Experiment gives Fe0.5Ni0.5 (alloy, Fm-3m) a saturation moment per atom of 1.69 μB (experimental value quoted from Swartzendruber et al.). According to DFT (PBEsol), L10 FeNi (space group P4/mmm, no. 123) has a net spin moment of 1.58 μB/atom.